r²SCAN run on Ti6GaSn2 (P-62m) finished: cell volume per atom = 18.2 Å³ per atom
r²SCAN run on YNi2Ga (P6_3/mmc) finished: cell volume per atom = 16.3 Å³ per atom
r²SCAN run on CaPu4O12 (C2/m) finished: cell volume per atom = 16.1 Å³ per atom
r²SCAN run on Sr2Pd3Sn4 (Fmmm) finished: cell volume per atom = 24.1 Å³ per atom
r²SCAN+U+rVV10 run on Co5FeO12 (C2/m) finished: cell volume per atom = 9.9 Å³ per atom
r²SCAN+rVV10 run on Ba3GeS5 (I4/mcm) finished: cell volume per atom = 27.1 Å³ per atom [expt.: Ba3GeS5 (Pnma): volume 27.49 Å³/atom (296 K, diffraction)]
r²SCAN+rVV10 run on Ba4P3 (Pbam) finished: cell volume per atom = 33.5 Å³ per atom
r²SCAN run on SrNi2Zn (R-3m) finished: cell volume per atom = 19.3 Å³ per atom
r²SCAN+U run on SrLaCuGaO5 (Cm) finished: cell volume per atom = 13.6 Å³ per atom
r²SCAN+rVV10 run on La3SnAs (Pnma) finished: cell volume per atom = 32.0 Å³ per atom
r²SCAN+rVV10 run on Na2ScPuTe4 (P2/m) finished: cell volume per atom = 30.5 Å³ per atom
r²SCAN run on ZrRuPtIn (I-4m2) finished: cell volume per atom = 17.2 Å³ per atom
r²SCAN run on Sr2AgZn (P2_1/m) finished: cell volume per atom = 31.6 Å³ per atom
r²SCAN run on CrRu2Zn2 (I4/mmm) finished: cell volume per atom = 13.3 Å³ per atom
r²SCAN run on ordered Cu3Ga0.5Al0.5 (Pmm2) finished: cell volume per atom = 12.1 Å³ per atom
r²SCAN+rVV10 run on NaTl2SnCl5 (Cmc2_1) finished: cell volume per atom = 28.7 Å³ per atom
r²SCAN+U run on MnRh2IrO8 (Cmmm) finished: cell volume per atom = 10.2 Å³ per atom
r²SCAN+U+rVV10 run on Ca2CuO2Br2 (I4/mmm) finished: cell volume per atom = 18.2 Å³ per atom [expt.: volume 18.52 Å³/atom (diffraction)]
r²SCAN run on FePd2Au (P4/mmm) finished: cell volume per atom = 15.1 Å³ per atom
r²SCAN+rVV10 run on La4PtPS2 (P2/m) finished: cell volume per atom = 26.5 Å³ per atom
r²SCAN+rVV10 run on HgSnBi2 (R-3m) finished: cell volume per atom = 29.7 Å³ per atom
r²SCAN run on Ca4ZnSn2 (R-3m) finished: cell volume per atom = 30.6 Å³ per atom
r²SCAN run on Ta2Cu (I4/mmm) finished: cell volume per atom = 15.9 Å³ per atom
r²SCAN run on Hf2CoNi9 (P4/mmm) finished: cell volume per atom = 12.0 Å³ per atom